{"compound": "Ru2YbGe2", "space_group": "I4/mmm, #139", "method": "r²SCAN", "maximum local moment m_max [Bohr magnetons]": 0.31, "saturation magnetization [T]": 0.00, "magnitude of the spin polarisation of the Fermi-level density of states [%]": 0.0, "energy change from FM to the most stable non-FM ordering [meV per magnetic atom]": -4, "expt.": "ordered moment = 2.9 μB (for Yb, give or take 0.3, the maximum of a sine-wave modulation, at 1.9 K, by neutron diffraction, on a polycrystal)"}
{"compound": "CuBa3Li2As3", "space_group": "P-6m2, #187", "method": "r2SCAN+rVV10", "heat of formation [eV per atom]": -1.07}
{"compound": "TiSr2GeO6", "space_group": "P4/mmm, #123", "method": "r²SCAN", "volume [Å³/atom]": 11.5}
{"compound": "AuNaF4", "space_group": "I4/mcm, #140", "method": "HSE", "calculated minimum direct energy gap [eV]": 4.24}
{"compound": "In2TeSe4", "space_group": "I4/m, #87", "method": "r2SCAN+rVV10", "ρ [g/cm³]": 5.61, "formation energy with respect to competing phases [meV/atom]": -2, "cohesive energy [eV per atom]": 3.15}
{"compound": "CuPO2F2", "space_group": "C2/m", "method": "r2SCAN+rVV10", "calculated band-gap energy [eV]": 1.79}
{"compound": "NiP2", "space_group": "Pnnm, #58", "system": "temperature: 300", "method": "Boltzmann equation in PET-OMat, on a structure that the potential relaxed and DFT didn't", "wave-like tunneling fraction of κL at 300 K from the Boltzmann transport equation with a machine learning potential [%]": 0.0, "4-phonon scattering normalised by total scattering for heat-transporting modes at 300 K (phonon Boltzmann equation, MLFF) [%]": 5, "phonon mean free path at 50% cumulative lattice thermal conductivity at 300 K (BTE, machine-learning potential) [nm]": 73.0}
{"compound": "FeRh4Ir", "space_group": "P4/mmm", "method": "r²SCAN", "volume [Å³/atom]": 13.6}
{"compound": "NbInPbS2", "space_group": "R3m, #160", "method": "GGA-PBEsol", "heat of formation [eV per atom]": -0.76}
{"compound": "Ba3MoN3H", "space_group": "P-6m2", "method": "HSE", "heat of formation [eV per atom]": -0.51}
{"compound": "CsHBr2", "space_group": "I4/mcm, #140", "method": "PBE0", "calculated band-gap energy [eV]": 6.37}
{"compound": "MgCd(SCN)4", "space_group": "Pc", "method": "HSE06, on the structure from r2SCAN", "electronic contribution to the relative permittivity at the HSE06 level": 2.63}
{"compound": "K2SiP2", "space_group": "Ibam", "method": "G0W0 from r2SCAN", "offset of the smallest direct gap above the band gap in G0W0 starting from r2SCAN [eV]": 0.54}
{"compound": "KTi4S8", "space_group": "I4/m", "method": "r2SCAN+rVV10, from the Fermi surface", "average plasma frequency ωp [eV]": 1.74}
{"compound": "rock-salt ThC", "space_group": "Fm-3m", "method": "GGA-PBEsol", "average linear CTE at 300 K from full quasi-harmonic PBEsol calculations [×10⁻⁶ K⁻¹]": 7.4, "degree of compensation of positive thermal expansion by NTE modes at T = 300 K, calculated with PBEsol [%]": 0.0, "PBEsol-calculated average linear TEC mismatch with a 8 × 10⁻⁶ K⁻¹ target in the range 300–1000 K [×10⁻⁶ K⁻¹]": 0.5, "expt.": "linear thermal expansion coefficient = 6.48 10⁻⁶/K (rock salt)"}
{"compound": "BeGaAlSe4", "space_group": "I-4", "method": "r²SCAN", "lattice thermal conductivity along the most conductive direction at 300 K (BTE, r2SCAN) [W m-1 K-1]": 14.80, "cutoff MFP giving half of the total lattice thermal conductivity at 300 K by the BTE with the r2SCAN meta-GGA [nm]": 116.8, "directionally averaged lattice thermal conductivity κl at 300 K for a monoisotopic composition (Peierls–Boltzmann equation, r2SCAN) [W m-1 K-1]": 13.75, "4-phonon to total scattering rate ratio for heat-carrying modes (phonon BTE, r2SCAN, 300 K) [%]": 5}
{"compound": "SnPdCs", "space_group": "P2_1/m, #11", "method": "r²SCAN", "heat of formation [eV per atom]": -0.43}
{"compound": "BePbF4", "space_group": "I-42m, #121", "method": "DD-RSH-CAM with spin-orbit coupling", "calculated excess of the smallest direct bandgap over the fundamental bandgap at the DD-RSH-CAM level [eV]": 0.16}
{"compound": "HfSrN2", "space_group": "P4/nmm, #129", "method": "r2SCAN, of the electrons alone, at long wavelengths", "optical index n": 2.446, "optical anisotropy Δn": 0.037}
{"compound": "Pd2LuLi", "space_group": "I4/mmm, #139", "method": "r²SCAN", "total magnetic moment per atom [μ_B/atom]": 0.00}
{"compound": "BiPb2NaTe4", "space_group": "P1, #1", "method": "r2SCAN+rVV10", "total magnetic moment per atom [μ_B/atom]": 0.00}
{"compound": "InAu2Li", "space_group": "Fm-3m, #225", "method": "r2SCAN, from the optical spectrum", "intraband plasma frequency [eV]": 8.16}
{"compound": "Ti5SiSb2", "space_group": "I4/mcm, #140", "method": "r2SCAN+rVV10", "heat of formation [eV per atom]": -0.72}
{"compound": "SnHfBa2O6", "space_group": "Fm-3m, #225", "method": "HSE", "calculated minimum direct energy gap [eV]": 5.83}
{"compound": "ferroelectric NaNO2", "system": "wavelength: 800", "method": "at 800 nm, r2SCAN carried to HSE06's gap by Miller's rule", "maximum phase-matched effective nonlinear coefficient at 800 nm [pm/V]": 1.31, "phase-matched second-harmonic figure of merit d_eff²/n³ at a fundamental wavelength of 800 nm [pm²/V²]": 0.59, "powder-averaged second-order nonlinear optical coefficient d at 800 nm [pm/V]": 2.44, "d_max at 800 nm for E(2ω) ∥ E(ω) [pm/V]": 4.03}
{"compound": "ICl", "space_group": "P21/c", "method": "r2SCAN+rVV10", "volume [Å³/atom]": 33.3, "expt.": "volume = 35.72 Å³/atom (diffraction)"}
{"compound": "AuCu3-type In3Sc", "method": "r2SCAN+rVV10", "volume [Å³/atom]": 22.3, "expt.": "volume = 22.18 Å³/atom (diffraction)"}
{"compound": "Hg4Tl2In", "space_group": "R-3m", "method": "r²SCAN", "volume [Å³/atom]": 28.0}
{"compound": "Na2Hg3PbBi4", "space_group": "P4/mmm", "system": "wavelength: 633, thickness: 10", "method": "PBEsol, for the best-conducting or the mean polarisation", "energy of the first plasmon for the polarisation of highest conductivity or averaged over polarisations [eV]": 10.91}
{"compound": "ReB3", "space_group": "P-6m2", "method": "r²SCAN", "heat of formation [eV per atom]": -0.32}
{"compound": "CdMgLi", "space_group": "P3m1, #156", "method": "r²SCAN", "total magnetic moment per atom [μ_B/atom]": 0.00}
{"compound": "Y2Cu", "space_group": "Pnma", "method": "r²SCAN", "DOS at the Fermi level [per eV per atom]": 0.801}